We ran MACE-MPA-0 (machine-learned potential) on orthorhombic HfNbNiSi₃ in Amm2, no. 38 and found that its G_VRH is 68.58 GPa, its E_VRH is 177.9 GPa, its Poisson's ratio (Voigt–Reuss–Hill average) is 0.297, its polycrystalline longitudinal sound velocity is 5.641 km/s, its S-wave velocity of the polycrystalline material is 3.032 km/s and its Debye temperature derived from elastic moduli is 405.4 K.
We ran HISS on Ni5AuPd2 in Cmmm and found that its calculated energy gap is 0.00 eV.
We ran HISS on In2PSb in Cm and found that its calculated lowest direct bandgap is 0.890 eV and its hole effective mass (harmonic mean over directions) is 0.132 m_e.
We ran r²SCAN on orthorhombic indium(I) bromide in Cmcm, no. 63 and found that its average volume per atom is 32.5 A^3/atom. Measurements on InBr (Cmcm) find a volume of 32.67 Å³/atom (diffraction).
When monoclinic MgAgInTe₃ in Cm, no. 8 is calculated with PET-OMat-S (machine-learned potential), the bulk modulus B_0 is 33 GPa.
When rock-salt scandium nitride ((110)-plane biaxial strain: -1.5%) is calculated with OFR2, the average volume per atom is 11.0 A^3/atom. Experiment gives unstrained ScN (Fm-3m) a volume of 11.39 Å³/atom (diffraction).
When tetragonal Mg₂La₂Pd in I4/mmm, no. 139 is calculated with OFR2, the average volume per atom is 26.4 A^3/atom.
We ran LDA on tetragonal LaMg₂Cu₂ in I4/mmm, no. 139 and found that its average volume per atom is 19.7 A^3/atom.
We ran evGW@r²SCAN on rock-salt strontium telluride in Fm3̄m, no. 225 and found that its calculated lowest direct bandgap is 4.303 eV. When it is measured, the smallest direct gap is 3.6 eV (optical spectroscopy).
When tetragonal YLuNi₂Sb₂ in P4̄m2, no. 115 is calculated with PET-OMat-S (machine-learned potential), the mixing enthalpy with respect to F4̄3m YNiSb and F4̄3m LuNiSb is 1.723 meV per atom.
When Hf3Rh in Fm-3m (on the lattice of Nb3Rh) is calculated with MS2, the calculated energy gap is 0.00 eV.
When monoclinic Sc₃H₂FBr₃I₃ in Cm, no. 8 is calculated with vdW-DF-cx, the m_e* is 1.75 m_e.
We ran HSE12s+SOC on LaNi4Al in Cmmm and found that its average volume per atom is 14.6 A^3/atom.
We ran RPA@r²SCAN on tetragonal Cs₂MgH₄ in I4/mmm, no. 139 and found that its formation energy is -0.34 eV/atom.
We ran PET-MAD-S 1.6 (machine-learned potential) on tetragonal Sn₅C₄Ge in I4̄m2, no. 119 and found that its average volume per atom is 18.1 A^3/atom.
When orthorhombic HfZrPd₂ in Pmmm, no. 47 (with the lattice vectors of HfZrAu₂) is calculated with HISS, the calculated energy gap is 0.00 eV.
When tetragonal GaAl₄P₅ in I4̄, no. 82 (with the lattice vectors of GaAl₄As₅) is calculated with r²SCAN, the average nearest-neighbor distance ⟨d_NN⟩ is 2.457 Å and the mean bond length between the P site and its 4 nearest neighbours is 2.458 Å.
We ran HSE06+D3(BJ) on In3GaTe2SeS in Cm and found that its formation energy is -0.48 eV/atom.
We ran MACE-MPA-0 (machine-learned potential) on tetragonal FeCo₂PdN in P4/mmm, no. 123 (remark: without LO-TO splitting) and found that its highest optical phonon frequency at Γ is 421 cm⁻¹.
We ran HSE12s on AlGaTe3 in Cc and found that its calculated energy gap is 1.20 eV.
When hexagonal CaAg₂Sn₃ in P6/mmm, no. 191 (with the lattice vectors of BaAg₂Sn₃) is calculated with HSEsol, the calculated energy gap is 0.00 eV.
We ran HSE on rhombohedral IrPd in R3̄m, no. 166 and found that its electronic DOS in a window of about ±0.2 eV centered on the Fermi energy is 0.811 states/eV per atom and its mean Fermi speed is 6.561 10⁵ m/s.
When RuIn3 in P42/mnm is calculated with HSE03, the calculated energy gap is 0.45 eV.
We ran r²SCAN on orthorhombic Sr₂PdPtGe₆ in Amm2, no. 38 and found that its lowest Γ-point phonon frequency excluding acoustic modes (imaginary reported as negative) is 80.82 cm⁻¹.
When orthorhombic Na₂BeS₂ in Ibam, no. 72 is calculated with r²SCAN, the average volume per atom is 18.3 A^3/atom.
When tetragonal KNa₄CuO₂Se in P4/mmm, no. 123 is calculated with r²SCAN, the mean phonon thermal conductivity κ_ph at a temperature of 300 K is 2.018 W/m-K, the in-plane (⊥ c) lattice thermal conductivity at room temperature is 2.277 W/m-K, the κ_L along the c axis at room temperature is 1.499 W/m-K and the orientation-averaged phonon thermal conductivity at room temperature for isotopically pure material is 2.028 W/m-K.
We ran HSE on tetragonal MgScTi₂N in P4/mmm, no. 123 (remark: without LO-TO splitting) and found that its highest optical phonon frequency at Γ is 576 cm⁻¹.
We ran rSCAN on LaZn2AlGe in Imm2 (remark: doubtful: it includes the strain energy of another functional's geometry) and found that its formation energy is -0.52 eV/atom.
We ran GGA-PBEsol on orthorhombic NbRu₇ in Cmm2, no. 35 and found that its lowest Γ-point phonon frequency excluding acoustic modes (imaginary reported as negative) is 127.5 cm⁻¹, its e-ph coupling constant is 0.550 and its conduction-electron mean free path at room temperature is 4.529 nm.
We ran GGA-PBEsol on Zn4CdS2Te3 in Cm and found that its S-wave velocity of the polycrystalline material is 2.122 km/s and its Debye temperature derived from elastic moduli is 240.8 K.
We ran GW (G0W0@PBE) on 2H-copper aluminum oxide in P6₃/mmc, no. 194 and found that its calculated lowest direct bandgap is 3.470 eV.
We ran LDA on cubic Cr₆PdPtN₂ in Fm3̄m, no. 225 and found that its Debye temperature derived from elastic moduli is 615.6 K.